First-principles data

Formula  Space group  System  Theory  Remark  Result  measured
L12 Ti3Al  Pm-3m  -  EAM (force field)  -  enthalpy of mixing ΔH_mix with respect to pure Fm-3m aluminum and Fm-3m titanium -296.1 meV atom⁻¹  -
Ge3 Ti1  I4/mmm  -  rev-vdW-DF2  doubtful: the cell is unstable against strain in DFT  stiffness matrix element C11 109.8 GPa; stiffness matrix element C12 125.5 GPa; stiffness matrix element C13 57.20 GPa; stiffness matrix element C33 115.6 GPa; stiffness matrix element C44 -17.81 GPa  -
Al3 Pt2  P-3m1  at 10 GPa  r2SCAN  -  average volume per atom 15.1 Å³ per atom  -
CsCl-type ScRu  -  -  PBEsol  -  ΔHf -0.49 eV atom⁻¹  formation enthalpy -89 kJ/mol (powder, direct synthesis calorimetry)
B2 MgAu  Pm-3m  -1.6% uniaxial strain along [001]  vdW-DF-cx  -  average volume per atom 17.4 Å³ per atom  unstrained MgAu (Pm-3m): volume 17.48 Å³/atom (diffraction)
zircon-type YAsO4  I41/amd  -  PBEsol  -  computed Eg^dir 3.756 eV  -
MgTe  Cmc21  -  PBEsol  -  B0 36 GPa  -
Ga1 In1 N3 Sc1  I4mm  -  r2SCAN  -  computed E_gap 1.30 eV  -
C1 N1 Ti2  R3m  on the lattice of Hf2CN  PBE  -  density of states within about 0.2 eV of the Fermi energy 0.551 states/eV per atom; average Fermi velocity 3.156 10⁵ m/s  -
Ga2 S3  R-3c  -  PBE0@PBE  -  computed Eg^dir 2.386 eV  Ga2 S3 (Cc): band gap 3.2 eV
Al1 N2 Sc1  P3m1  on the lattice of ScGaN2  r2SCAN  -  average electron effective mass 1.17 m_0  -
C1 Ca1 Ga1  P4/nmm  -  r2SCAN  -  c-axis resistivity–mean free path product 47.22 10⁻¹⁶ Ω m²  -
C2 Si1 Ta1  P-4m2  -  revPBE  doubtful: it includes the strain energy of another functional's geometry  ΔHf 0.17 eV atom⁻¹  -
wurtzite SiC  -  -  PBEsol  without LO-TO splitting  maximum zone-center phonon frequency (no LO-TO splitting) 828 cm^-1  SiC (3-layer polytype, F-43m): highest zone-centre phonon 795 cm⁻¹ (Raman)
hcp Hf  -  -2% biaxial strain in the (0001) plane  AM05  -  computed E_gap 0.00 eV  unstrained Hf (P63/mmc): band gap 0 eV (a metal, no gap)
In1 N2 Sc1  R-3m  +1.2% biaxial strain in the (10-10) plane  PBEsol  -  unit cell dimension a 3.243 Å; c 15.74 Å; density ρ 6.465 g/cm3; average nearest-neighbor distance 2.253 Å; shortest bond length from N to its first coordination sphere 2.235 Å; longest center-to-vertex distance in the N coordination polyhedron 2.347 Å  -
C2 Si1 W1  P-4m2  -  revPBE  doubtful: it includes the strain energy of another functional's geometry  ΔHf 0.44 eV atom⁻¹  -
Cd1 Ti1  P4/nmm  +1% biaxial strain in the (001) plane  PBEsol  -  phonon-limited in-plane resistivity ρab at 300 K 21.93 μΩ-cm; ρph(300 K) along c 26.85 μΩ-cm; electron-phonon coupling constant λ 0.370; mean free path le of conduction electrons at 300 K 8.833 nm  -
zinc-blende SiGe  F-43m  -  GFN1-xTB (tight binding)  -  average electron effective mass 0.30 m_0  -
LaAlGe  I41md  -  r2SCAN  doubtful  density of states within about 0.2 eV of the Fermi energy 0.191 states/eV per atom  -
cuprite Cu2O  -  -  r2SCAN  -  average volume per atom 12.9 Å³ per atom  volume 12.97 Å³/atom (diffraction)
fluorite CdF2  Fm-3m  at 9 GPa  r2SCAN  -  computed E_gap 4.01 eV  CdF2 (Fm-3m) at ambient pressure: band gap 8.0 eV (approximate)
In1 Rb1  Fd-3m  -  LDA (VWN)  -  average Fermi velocity 4.316 10⁵ m/s  -
GeC  R-3m  -1.2% uniaxial strain along [0001]  PBEsol on HSE06 bands + SOC  -  average electron mobility perpendicular to the stress at 300 K 353.5 cm2/V·s  -